According to r²SCAN, AgTa3O8 (space group Ibam) (at 300 K) has a lattice component of thermal conductivity (κl) of 3.0 W/m·K, a κL (isotopically pure) of 3.0 W/m·K, a phonon thermal conductivity κph in grains of size 100 nm of 2.7 W/m·K, a lattice contribution to the thermal diffusivity of 1.1 mm²/s, a heat capacity at constant volume (Cv) of 2.83 MJ/(m³ K) and a Cv-weighted anharmonic phonon linewidth as % of frequency of 3.3.

According to r2SCAN+rVV10 and r2SCAN, BaPdTe (space group I41md) (remark: signs depend on the cell's orientation) has a piezoelectric constant e15 of 0.25 C/m², a piezoelectric constant e31 of 0.16 C/m² and a piezoelectric constant e33 of -0.42 C/m².

At the r2SCAN and HSE06 level, Ba5Ru2O10 (space group C2221) shows an elastic stiffness C44 of 33.8 GPa, an elastic stiffness C55 of 38.3 GPa and an elastic stiffness C66 of 32.5 GPa.

At the HSE06 with spin–orbit coupling level, CB electrons in PtP2O6F2 (space group P-3) (remark: The electrons are so heavy that they may hop rather than move in bands, which the calculation assumes) shows an absolute Seebeck coefficient S(T = 300 K) at doping level N = 1e+18 cm⁻³ of -833 μV/K, an absolute Seebeck coefficient S(T = 300 K) at doping level N = 1e+19 cm⁻³ of -635 μV/K, an absolute Seebeck coefficient S(T = 300 K) at doping level N = 1e+20 cm⁻³ of -436 μV/K and an absolute Seebeck coefficient S(T = 300 K) at doping level N = 1e+21 cm⁻³ of -238 μV/K.

According to r²SCAN, WN2 (space group Fd-3m) has a mean atomic volume of 25.6 Å^3/atom. Experimentally, WN2 (R-3m) has a volume of 13.18 Å³/atom (diffraction).

At the r²SCAN level, V2WMo2 (space group R-3m) shows an intraband plasma frequency Ωp of 6.0 eV, a Fermi-surface rms of the electron group velocity of 0.60 ×10⁶ m/s, a logarithmic average phonon frequency ω_log of 24 meV, a root-mean-square phonon energy ħω_2 weighted by electron–phonon coupling of 27 meV, a λ⟨ω²⟩ of 180 meV² and a phonon energy ħω where cumulative λ(ω) reaches λ/2 of 28 meV.

At the r2SCAN+rVV10 level, Sr4OI6 (space group P63mc) shows a phonon free energy at 50 K of 18 meV atom⁻¹, a phonon free energy at 100 K of 10 meV atom⁻¹, a phonon free energy at 200 K of -21 meV atom⁻¹, a phonon free energy at 298 K of -64 meV atom⁻¹, a phonon free energy at 600 K of -239 meV atom⁻¹ and a phonon free energy at 1000 K of -532 meV atom⁻¹.

At the HSE06 level, Na2ZnSiO4 (space group Pna21) shows an ε_inf of 2.53, an index of refraction of 1.59, a birefringence δ of 0.013, a below-bandgap Fresnel reflectance of 0.052 and an electronic polarizability of 8.08 Å³ per formula unit.

According to r2SCAN+rVV10, GdTe (space group Fm-3m) has a mean on-site interatomic force constant (IFC) for Gd of 80 N/m and a mean on-site interatomic force constant (IFC) for Te of 116 N/m.

At the HSE06 with spin–orbit coupling level, CB electrons in h-BaTiO3 shows an absolute Seebeck coefficient S(T = 900 K) at doping level N = 1e+18 cm⁻³ of -656 μV/K, an absolute Seebeck coefficient S(T = 900 K) at doping level N = 1e+19 cm⁻³ of -460 μV/K, an absolute Seebeck coefficient S(T = 900 K) at doping level N = 1e+20 cm⁻³ of -278 μV/K and an absolute Seebeck coefficient S(T = 900 K) at doping level N = 1e+21 cm⁻³ of -170 μV/K.

According to r2SCAN+rVV10, AgCuZnGeTe4 (space group I-4) has an arithmetic mean of the phonon frequencies of 122 cm-1, a Debye temperature ΘD based on the mean phonon frequency ⟨ω⟩ of 234 K, a maximum phonon gap of 19 cm-1, a zero-point energy correction of 22.7 meV atom⁻¹ and a specific heat at constant volume at 298 K of 0.235 kJ/(kg K).

According to r²SCAN, Hf7TiO16 (space group P-1) (at 300 K) has a third- to second-order force ratio F3/F2 in percent at classical thermal displacements of 12 and a 4ph percentage of the scattering rate of heat-carrying modes of 5.